Simulation summary

r2SCAN+U predicts that schafarzikite (FeO4Sb2) has a unit-cell edge length a of 8.694 angstrom and a c of 5.916 angstrom. Measurements on FeO4Sb2 (P42/mbc) find a = 8.618, c = 5.923 Å (schafarzikite, synthetic). vdW-DF-cx gives phase II CsNO3 a unit-cell edge length a of 10.880 angstrom and a c of 7.698 angstrom. Experimentally, it has a = 10.95, c = 7.8 Å (diffraction). vdW-DF3-opt2 predicts that orthorhombic O3PbSr (Pnma) has a unit-cell edge length a of 6.065 angstrom, a unit cell dimension b of 8.386 angstrom and a c of 5.895 angstrom. Experimentally, it has a = 5.952 Å (14 K, powder XRD, on the paper's own axes). DFT (LDA) gives Heusler Co2MnSi a unit-cell edge length a of 5.507 angstrom. Measurements on it find a = 5.656 Å (L21 full Heusler). MS2 gives NiPS3 (C2/m) a unit-cell edge length a of 5.820 angstrom, a unit cell dimension b of 10.081 angstrom, a c of 7.023 angstrom and a β angle of 106.11 degrees. When it is measured, a = 5.816, b = 10.074, c = 6.621 Å (monoclinic layered, single crystal, 293 K, single-crystal XRD, on the paper's own axes). MS2 predicts that Nd3Ni13B2 (P6/mmm) has a unit-cell edge length a of 4.963 angstrom and a c of 10.761 angstrom. As measured, it has a = 5.005, c = 10.904 Å (hexagonal, X-ray diffraction). DFT (LDA) predicts that BaV2O6·H2O (P212121) has a unit-cell edge length a of 7.230 angstrom, a unit cell dimension b of 8.847 angstrom and a c of 9.486 angstrom. DFT (PBE) gives CsInTe2 (C2/c) a unit-cell edge length a of 12.699 angstrom, a unit cell dimension b of 12.699 angstrom, a c of 18.455 angstrom and a β angle of 99.85 degrees. vdW-DF3-opt2 predicts that Cr5Ge3 (I4/mcm) has a unit-cell edge length a of 9.259 angstrom and a c of 4.677 angstrom. Experiment gives it a = 9.41, c = 4.783 Å (D8_m (W5Si3 type)). PBE+D3 gives Cs2NaBiCl6 (Fm-3m) a unit-cell edge length a of 10.872 angstrom. Measurements on Cs2NaBiCl6 (Fm-3m) find a = 10.843 Å (298 K, diffraction). RPBE predicts that beta-CdP2 (P43212) has a unit-cell edge length a of 5.429 angstrom and a c of 20.174 angstrom. As measured, it has a = 5.29, c = 19.74 Å (tetragonal, ZnP2 type). BEEF-vdW gives B2 OsTi (Pm-3m) a unit-cell edge length a of 3.097 angstrom. Measurements on it find a = 3.081 Å (B2). DFT (LDA) gives ClTl (Pm-3m) a unit-cell edge length a of 3.694 angstrom. As measured, it has a = 3.84 Å. r2SCAN+D4 gives kagome metal Bi5CsTi3 a unit-cell edge length a of 5.788 angstrom and a c of 9.565 angstrom. DFT (LDA) predicts that β-brass (CuZn) (Pm-3m) has a unit-cell edge length a of 2.870 angstrom. When it is measured, a = 2.959 Å (quoted from ICSD). DFT (r2SCAN) predicts that As2U (P4/nmm) has a unit-cell edge length a of 3.982 angstrom and a c of 8.254 angstrom. As measured, it has a = 3.954, c = 8.116 Å (Cu2Sb type (C38), X-ray powder diffraction). r2SCAN0 predicts that tetragonal CsAuBr3 perovskite (I4/mmm) has a unit-cell edge length a of 7.859 angstrom and a c of 11.498 angstrom. Experimentally, it has a = 7.759, c = 11.308 Å (tetragonal distorted perovskite, powder X-ray diffraction). r2SCAN+D3 gives orthorhombic K3S4Sb a unit-cell edge length a of 10.579 angstrom, a unit cell dimension b of 11.223 angstrom and a c of 7.634 angstrom. In experiments on K3S4Sb (Cmc21), a = 10.712, b = 11.289, c = 7.705 Å (diffraction, on the paper's own axes). OFR2 gives ZrPt (Cmcm) a unit-cell edge length a of 3.432 angstrom, a unit cell dimension b of 10.336 angstrom and a c of 4.256 angstrom. optB86b-vdW predicts that Al5Er3O12 (Ia-3d) has a unit-cell edge length a of 11.981 angstrom. When Al5Er3O12 (Ia-3d) is measured, a = 11.98 Å (garnet). vdW-DF2 gives sodalite-type Al6Ca4O16W (I-43m) a unit-cell edge length a of 9.507 angstrom. Measurements on Al6Ca4O16W (I-43m) find a = 9.29 Å (diffraction). RPBE gives Ba6Ge25 clathrate a unit-cell edge length a of 14.990 angstrom. As measured, it has a = 14.563 Å (298 K, XRD). r2SCANh predicts that F3MnNa (Pnma) has a unit-cell edge length a of 5.729 angstrom, a unit cell dimension b of 7.933 angstrom and a c of 5.481 angstrom. In experiments on F3MnNa (Pnma), a = 5.747, b = 8.004, c = 5.548 Å (diffraction, on the paper's own axes). DFT (r2SCAN) gives Ni31Si12 (P321) a unit-cell edge length a of 6.596 angstrom and a c of 12.156 angstrom. In experiments on it, a = 6.667, c = 12.277 Å (γ, Ni31Si12 type). r2SCAN+D3 predicts that rock-salt AsYb has a unit-cell edge length a of 5.737 angstrom. As measured, it has a = 5.698 Å (NaCl type). r2SCAN0 predicts that 1T-S2Zr has a unit-cell edge length a of 3.683 angstrom and a c of 6.113 angstrom. Measurements on it find a = 3.662, c = 5.813 Å (octahedral coordination). RPBE gives rhombohedral As (remark: it relaxed far from the starting structure) a unit-cell edge length a of 3.647 angstrom and a c of 21.564 angstrom. In experiments on it, a = 3.76, c = 10.555 Å (arsenic structure, 299 K, X-ray diffraction). PBE0 gives Ba2YInSe5 (Cmc21) a unit-cell edge length a of 4.277 angstrom, a unit cell dimension b of 19.009 angstrom and a c of 13.430 angstrom. Experiment gives it a = 4.252, b = 18.74, c = 13.271 Å (153 K, diffraction, on the paper's own axes). HSE06+D3 gives L12 FePd3 (Pm-3m) a unit-cell edge length a of 3.813 angstrom. Experiment gives it a = 3.84 Å (L1_2 (AuCu3 type)). DFT (LDA) gives BTi (Pnma) a unit-cell edge length a of 6.007 angstrom, a unit cell dimension b of 3.008 angstrom and a c of 4.492 angstrom. When it is measured, a = 6.12, b = 3.06, c = 4.56 Å (diffraction, on the paper's own axes). DFT (PBE) gives cubic spinel Ge3N4 a unit-cell edge length a of 8.313 angstrom. In the lab, it shows a = 8.213 Å (powder, X-ray diffraction). DFT (PBE) gives ClOV (Pmmn) a unit-cell edge length a of 3.303 angstrom, a unit cell dimension b of 3.766 angstrom and a c of 8.982 angstrom. In experiments on it, a = 3.295 Å (powder X-ray Rietveld refinement, on the paper's own axes).